Computed values

## GaTlSSe (P-6m2), uniaxial [1-100] strain of +1%
PET-OMAD-S+D3(BJ) (machine-learned potential) results
volume: 24 Å³/atom

## Ta₂W₃ intermetallic (Fmmm), uniaxial [100] strain of -1%
PET-OMat-S (machine-learned potential) results
volume: 17 Å³/atom

## ordered In₀.₇₅Ga₀.₂₅Te (P3m1), biaxially strained by -3% in the (0001) plane
PBE+D3(BJ) results
volume: 32 Å³/atom

## Pd4Au3Ag2In3 (P-3m1), at 9 GPa
r2SCAN meta-GGA results
volume: 16 Å³/atom

## cubic perovskite CoLaO₃, 10 GPa
WC results
remark: doubtful
volume: 10 Å³/atom
experimental value: CoLaO3 (Pm-3m) at ambient pressure: volume 11.15 Å³/atom (diffraction)

## SnGeSi₂O₈ (Pm), biaxially strained by +1.5% in the (001) plane
SevenNet-l3i5+D3(BJ) (machine-learned potential) results
volume: 9 Å³/atom

## TaNbNi₂Al₄ intermetallic (Cm)
DFT (PBEsol) results
volume: 14 Å³/atom

## CuPt-ordered Ga₀.₅Al₀.₅As (R3m), 0.5 GPa
r2SCAN meta-GGA results
volume: 23 Å³/atom

## barium zirconium titanium oxide (Ba₃ZrTi₂O₉) (Pmm2), 6 GPa
PET-OMAD-S (machine-learned potential) results
volume: 13 Å³/atom

## molybdenum nitride (MoN₂) (P6₃/mmc)
PET-OMAD-S (machine-learned potential) results
volume: 9 Å³/atom

## SnGe3SSe3 (Pm), at 4 GPa
rev-vdW-DF2 results
volume: 22 Å³/atom

## Sn2Si3 (Cm)
PET-OMat-S (machine-learned potential) results
volume: 26 Å³/atom

## Nb
RPBE results
volume: 18 Å³/atom
experimental value: volume 18.07 Å³/atom (diffraction)

## Al₂NP (P3m1)
r2SCAN meta-GGA results
volume: 15 Å³/atom

## TiHfBN (R3m), biaxially strained by +1% in the (0001) plane
DFT (PBE) results
volume: 12 Å³/atom

## sulphotsumoite (Bi₃Te₂S), biaxially strained by -0.8% in the (0001) plane
PBE+D3(BJ) results
volume: 31 Å³/atom